Compound, Symmetry, Method, "Computed smallest direct band-gap energy Eg,dir [eV]", measured
β-vanadium pentoxide, -, DFT-HSE06, 3.22, "V2O5 (Pmmn): smallest direct gap = 2.3 eV (powder, diffuse reflectance)"
Br5Cs3Mn, "I4/mcm, no. 140", DFT-HSE06, 5.13, -